Simulation summary

- chalcopyrite BeGeN2, -0.8% biaxial strain in the (100) plane: DSH calculated Eg (direct) 5.052 eV; vs experimental value: unstrained BeGeN2 (Pmc21): band gap = 4.9 eV (powder, diffuse reflectance)
- YScIn2N4 (I-4m2, tetragonal): TPSS calculated electronic band gap 1.20 eV
- WMnNiAl (F-43m, cubic): DFT-PBEsol DOS within ~0.2 eV of EF 1.155 states/eV per atom, mean Fermi velocity ⟨vF⟩ 2.520 10⁵ m/s, G_Hill 50.83 GPa, Hill-averaged Young's modulus 142.5 GPa, elastic stiffness coefficient c11 257.2 GPa, elastic stiffness coefficient c12 234.2 GPa
- Ge2Si2C (R3m, rhombohedral): DFT-PBEsol Debye temperature ΘD from the average sound velocity 441.5 K
- PtSn2 (Pnnm, orthorhombic): DFT-r2SCAN V/N 23.3 Å³/atom; vs experimental value: PtSn2 (Fm-3m): volume = 22.19 Å³/atom (diffraction)
- LaRu3B2 (P6/mmm, hexagonal): r²SCAN+SOC formation energy -0.45 eV atom⁻¹
- LaNiGa3 (I4mm): MACE-MPA-0 (machine-learned potential) lowest q = 0 optical phonon frequency ν_opt (minus sign if imaginary) 79.95 1/cm
- YScF6 (Fm-3m, cubic), on the lattice of YGaF6: DFT-PBEsol calculated Eg (direct) 7.343 eV